How well do first-principles methods describe IrGe4 (P3121)?

Lattice constant a. Calculations give 6.235 Å with r2SCAN. In the lab it is 6.209 Å (single crystal, 300 K, X-ray diffraction), 6.197 Å (290 K, X-ray diffraction) and 6.211 Å (hexagonal).

Debye temperature. Calculations give 351 K with r2SCAN. Measurements give 362 K (single crystal, calorimetric, low-temperature specific heat).

Lattice constant c. Calculations give 7.802 Å with r2SCAN. Measurements give 7.77 Å (hexagonal), 7.765 Å (290 K, X-ray diffraction), 7.779 Å (single crystal, 300 K, X-ray diffraction) and 7.784 Å (hexagonal).